First-principles data

WC gives Ba2TiPtO6 (Fm-3m) (on the lattice of Ba2ZrPtO6) a theoretical minimum direct band gap of 0.678 eV.
DFT (PBEsol) gives scheelite-type CaMoO4 (I41/a) a lowest q = 0 optical phonon frequency ν_opt (minus sign if imaginary) of 104.8 1/cm, an orientation-averaged phonon thermal conductivity at 300 K of 2.750 W m⁻¹ K⁻¹, a lattice thermal conductivity perpendicular to the c axis at 300 K of 2.815 W m⁻¹ K⁻¹, a c-axis κ_lat at 300 K of 2.619 W m⁻¹ K⁻¹ and a κl,avg (300 K, no isotope scattering) of 2.774 W m⁻¹ K⁻¹. As measured, CaMoO4 (I41/a) has a thermal conductivity of 0.04 W/(cm K) (scheelite, single crystal), a thermal conductivity of 3.95 W/(m K) (in the basal plane, 295 K, quoted from Flournoy and Brixner 1965) and a thermal conductivity of 3.8 W/(m K) (tetragonal, along c, 300 K).
DFT-LDA gives Ta3Pt (Pm-3n) a formation energy of -0.43 eV per atom.
PET-OMat-S (machine-learned potential) predicts that Li2Be2PAs (P-6m2) has a lowest q = 0 optical phonon frequency ν_opt (minus sign if imaginary) of 89.79 1/cm, an orientation-averaged phonon thermal conductivity at 300 K of 3.464 W m⁻¹ K⁻¹, a lattice thermal conductivity perpendicular to the c axis at 300 K of 4.783 W m⁻¹ K⁻¹, a c-axis κ_lat at 300 K of 0.825 W m⁻¹ K⁻¹ and a κl,avg (300 K, no isotope scattering) of 3.478 W m⁻¹ K⁻¹.
optB88-vdW predicts that Rb2LiRhF6 (Fm-3m) has a lowest q = 0 optical phonon frequency ν_opt (minus sign if imaginary) of 106.9 1/cm.
PET-OMAD-S (machine-learned potential) gives Nb4AlSnC2 (P-6m2) a bulk modulus B of 160 GPa.
hybrid DFT (HSE06) predicts that YRe2Ga2C (P4/mmm) has a C33 of 280.9 GPa, a C44 of 79.01 GPa, a Poisson's ratio (Hill) of 0.293, a longitudinal acoustic velocity (polycrystalline average) of 5.390 km s⁻¹, a transverse elastic wave velocity in the polycrystal of 2.915 km s⁻¹ and a Debye temperature (elastic) of 387.6 K.
PET-MAD-S 1.6 (machine-learned potential) gives In2Ga2Sb3As (C2) a formation energy of -0.26 eV per atom.
SevenNet-0 (machine-learned potential) predicts that Sc2SnN (R-3m) has a G_VRH of 42.22 GPa, a VRH Young's modulus of 114.9 GPa, a C11 of 216.7 GPa, a C12 of 117.8 GPa, a C13 of 105.5 GPa and a C33 of 163.5 GPa.
hybrid DFT (HSE06) predicts that La3GeS2 (P-3m1) has a mean density of states in a window of roughly ±0.2 eV centred on EF of 0.329 states/eV per atom.
WC predicts that Al4SbAsBi2 (I-4) has an atomic volume of 29.1 Å³/atom.
DFT (r2SCAN) predicts that Ga5Al3N8 (R3m) has a volumetric mass density of 5.101 g cm⁻³, an avg. NN distance rNN of 1.917 Å, a lattice parameter a of 3.147 Å, a c of 61.69 Å and an average of the 4 shortest interatomic distances from the N site of 1.927 Å.